* Ag4In3 [I4/mmm], at 10 GPa: DFT-r2SCAN lattice constant a 3.537 Å, lattice constant c 20.30 Å, density 10.14 g/cm³, mean distance to the nearest neighbour 2.820 Å, shortest distance from In to its first shell of neighbours 2.795 Å, longest distance from In to its first shell of neighbours 3.056 Å
* Zr2RuNiBi2 [I-42d]: DFT-HSE06 lattice constant a 6.301 Å, lattice constant c 12.58 Å, density 10.11 g/cm³, mean distance to the nearest neighbour 2.700 Å
* TaMoRu3Co3 [P-4m2]: DFT-r2SCAN lattice constant a 3.741 Å, lattice constant c 7.410 Å, density 12.12 g/cm³, mean distance to the nearest neighbour 2.630 Å, shortest distance from Ta to its first shell of neighbours 2.627 Å, longest distance from Ta to its first shell of neighbours 2.645 Å
* In6GaN7 [R3]: DFT-r2SCAN lattice constant a 9.220 Å, lattice constant c 8.544 Å, density 6.785 g/cm³, mean distance to the nearest neighbour 2.089 Å, shortest distance from Ga to its first shell of neighbours 1.973 Å, longest distance from Ga to its first shell of neighbours 1.975 Å
* KSnSb [P63mc]: DFT-r2SCAN lattice constant a 4.416 Å, lattice constant c 13.10 Å, density 4.198 g/cm³, mean distance to the nearest neighbour 3.132 Å; vs experimental value: a = 4.359, c = 13.15 Å (experimental value quoted from Lii and Haushalter)
* Fe5Si [C2/m], no spin: DFT-r2SCAN lattice constant a 7.999 Å, lattice constant b 2.482 Å, lattice constant c 6.736 Å, density 8.372 g/cm³, mean distance to the nearest neighbour 2.391 Å
* O [Cmme]: HSE06+D3 lattice constant a 2.994 Å, lattice constant b 7.988 Å, lattice constant c 4.252 Å, density 2.090 g/cm³, mean distance to the nearest neighbour 1.207 Å; vs experimental value: O2 (solid): density = 1.542 g/cm³ (4.2 K)
* AlYAg2 [Fm-3m]: DFT-PBEsol lattice constant a 6.738 Å, density 7.202 g/cm³, mean distance to the nearest neighbour 2.917 Å
* GeMg4O5 [I4/mmm], at 20 GPa: DFT-r2SCAN lattice constant a 2.963 Å, lattice constant c 20.95 Å, density 4.511 g/cm³, mean distance to the nearest neighbour 2.022 Å, shortest distance from Mg to its first shell of neighbours 1.990 Å, longest distance from Mg to its first shell of neighbours 2.196 Å
* Y3ZnGa2 [I4/mmm], ε_biax = +3% in the (001) plane: DFT-r2SCAN lattice constant a 5.186 Å, lattice constant c 20.80 Å, density 5.600 g/cm³, mean distance to the nearest neighbour 3.105 Å, shortest distance from Y to its first shell of neighbours 3.103 Å, longest distance from Y to its first shell of neighbours 3.140 Å
* TaNb2Si6 [C222]: DFT-r2SCAN lattice constant a 4.789 Å, lattice constant b 8.296 Å, lattice constant c 6.573 Å, density 6.808 g/cm³, mean distance to the nearest neighbour 2.572 Å
* TaFe6Ga [P4/mmm]: DFT-PBEsol lattice constant a 3.550 Å, lattice constant c 7.592 Å, density 10.16 g/cm³, mean distance to the nearest neighbour 2.510 Å
* Fe6GaGe [P-6m2], ε_biax = -2% in the (0001) plane: DFT-r2SCAN lattice constant a 5.066 Å, lattice constant c 4.268 Å, density 8.356 g/cm³, mean distance to the nearest neighbour 2.468 Å, shortest distance from Ge to its first shell of neighbours 2.534 Å, longest distance from Ge to its first shell of neighbours 2.616 Å
* rhombohedral V2O3: DFT-r2SCAN lattice constant a 4.981 Å, lattice constant c 14.04 Å, density 4.950 g/cm³, mean distance to the nearest neighbour 1.974 Å, shortest distance from V to its first shell of neighbours 1.974 Å, longest distance from V to its first shell of neighbours 2.068 Å; vs experimental value: a = 4.942, c = 14.016 Å (diffraction), density = 4.87 g/cm³ (corundum, given as specific gravity)
* TaMoRh8 [Cmmm], -1% biaxial strain in the (001) plane: DFT-r2SCAN lattice constant a 3.816 Å, lattice constant b 19.02 Å, lattice constant c 3.897 Å, density 12.91 g/cm³, mean distance to the nearest neighbour 2.677 Å, shortest distance from Rh to its first shell of neighbours 2.628 Å
* Sr4GaSi3 [Pmm2], [001] axis strained uniaxially by -1%: DFT-r2SCAN lattice constant a 4.152 Å, lattice constant b 4.802 Å, lattice constant c 11.39 Å, density 3.687 g/cm³, mean distance to the nearest neighbour 2.910 Å, shortest distance from Ga to its first shell of neighbours 2.550 Å
* Rh8Au [I4/mmm], ε_biax = -2% in the (001) plane: DFT-r2SCAN lattice constant a 7.996 Å, lattice constant c 3.910 Å, density 13.55 g/cm³, mean distance to the nearest neighbour 2.620 Å, shortest distance from Au to its first shell of neighbours 2.702 Å, longest distance from Au to its first shell of neighbours 2.755 Å
* CsCrTe2 [R3m], external pressure of 2 GPa: DFT-PBEsol lattice constant a 4.055 Å, lattice constant c 24.94 Å, density 6.174 g/cm³, mean distance to the nearest neighbour 2.941 Å, shortest distance from Te to its first shell of neighbours 2.717 Å, longest distance from Te to its first shell of neighbours 2.726 Å
* Ti6O [P-31c]: DFT-r2SCAN lattice constant a 5.109 Å, lattice constant c 9.462 Å, density 4.707 g/cm³, mean distance to the nearest neighbour 2.091 Å, shortest distance from Ti to its first shell of neighbours 2.091 Å, longest distance from Ti to its first shell of neighbours 2.091 Å; vs experimental value: a = 5.14, c = 9.48 Å (diffraction)
* Z-phase NbCrN: DFT-r2SCAN lattice constant a 3.006 Å, lattice constant c 7.359 Å, density 7.936 g/cm³, mean distance to the nearest neighbour 2.080 Å, shortest distance from N to its first shell of neighbours 2.047 Å, longest distance from N to its first shell of neighbours 2.326 Å; vs experimental value: a = 3.037, c = 7.391 Å (Z-phase)
* Pd5AuSn3 [P63/mcm], at 5 GPa: DFT-r2SCAN lattice constant a 7.880 Å, lattice constant c 5.564 Å, density 12.04 g/cm³, mean distance to the nearest neighbour 2.665 Å, shortest distance from Pd to its first shell of neighbours 2.610 Å, longest distance from Pd to its first shell of neighbours 3.087 Å
* Mo2TaNbAs6 [Cm], external pressure of 12 GPa: DFT-r2SCAN lattice constant a 13.23 Å, lattice constant b 3.213 Å, lattice constant c 9.624 Å, density 9.055 g/cm³, mean distance to the nearest neighbour 2.486 Å, shortest distance from Nb to its first shell of neighbours 2.531 Å
* ZrSi2-type HfGe2, [001] axis strained uniaxially by +2%: DFT-r2SCAN lattice constant a 3.760 Å, lattice constant b 14.92 Å, lattice constant c 3.818 Å, density 10.04 g/cm³, mean distance to the nearest neighbour 2.684 Å, shortest distance from Hf to its first shell of neighbours 2.768 Å; vs experimental value: HfGe2 (Cmcm): a = 3.793 Å (polycrystal, powder X-ray diffraction, on the paper's own axes)
* N [C2221], at 2 GPa: HSE06+D3 lattice constant a 3.728 Å, lattice constant b 5.750 Å, lattice constant c 6.227 Å, density 1.394 g/cm³, mean distance to the nearest neighbour 1.101 Å, shortest distance from N to its first shell of neighbours 1.101 Å; vs experimental value: N2 (cubic, Pa-3) at ambient pressure: density = 1.03 g/cm³
* K2CAs2 [I4/mmm]: DFT-PBEsol lattice constant a 6.559 Å, density 1.986 g/cm³, mean distance to the nearest neighbour 2.397 Å
* CoPtBr6 [C2/m], FM state: r²SCAN+rVV10 lattice constant a 6.410 Å, lattice constant b 11.08 Å, lattice constant c 6.321 Å, density 5.431 g/cm³, mean distance to the nearest neighbour 2.493 Å, β of the conventional cell 92.80 °
* CdHg5Te6 [P3m1]: DFT-r2SCAN lattice constant a 4.652 Å, lattice constant c 22.77 Å, density 7.321 g/cm³, mean distance to the nearest neighbour 2.845 Å
* Ag12CuIn3 [P4/mmm], [110] axis strained uniaxially by +1.2%: DFT-r2SCAN lattice constant a 4.176 Å, lattice constant c 16.35 Å, density 9.914 g/cm³, mean distance to the nearest neighbour 2.885 Å, shortest distance from Cu to its first shell of neighbours 2.799 Å, longest distance from Cu to its first shell of neighbours 2.970 Å
* Gd2MoO6 [I-42m], external pressure of 12 GPa: DFT-PBEsol lattice constant a 3.968 Å, lattice constant c 15.32 Å, density 6.975 g/cm³, mean distance to the nearest neighbour 1.967 Å, shortest distance from Mo to its first shell of neighbours 1.752 Å, longest distance from Mo to its first shell of neighbours 1.752 Å
* Zr2InN [P63/mmc], [0001] axis strained uniaxially by +0.5%: DFT-r2SCAN lattice constant a 3.288 Å, lattice constant c 14.97 Å, density 7.376 g/cm³, mean distance to the nearest neighbour 2.489 Å, shortest distance from Zr to its first shell of neighbours 2.275 Å, longest distance from Zr to its first shell of neighbours 2.275 Å; vs experimental value: unstrained Zr2InN (MAX phase, P63/mmc): a = 3.27, c = 14.83 Å; unstrained Zr2InN (P63/mmc): density = 7.53 g/cm³ (theoretical density from lattice parameters)
* WPd2NiGe2 [P-4m2]: DFT-r2SCAN lattice constant a 3.637 Å, lattice constant c 6.757 Å, density 11.16 g/cm³, mean distance to the nearest neighbour 2.487 Å, shortest distance from Ni to its first shell of neighbours 2.544 Å, longest distance from Ni to its first shell of neighbours 2.572 Å
* La2YBiTe2 [Imm2], [001] axis strained uniaxially by +2.4%: DFT-r2SCAN lattice constant a 4.475 Å, lattice constant b 6.459 Å, lattice constant c 14.00 Å, density 6.819 g/cm³, mean distance to the nearest neighbour 3.187 Å, shortest distance from Te to its first shell of neighbours 3.155 Å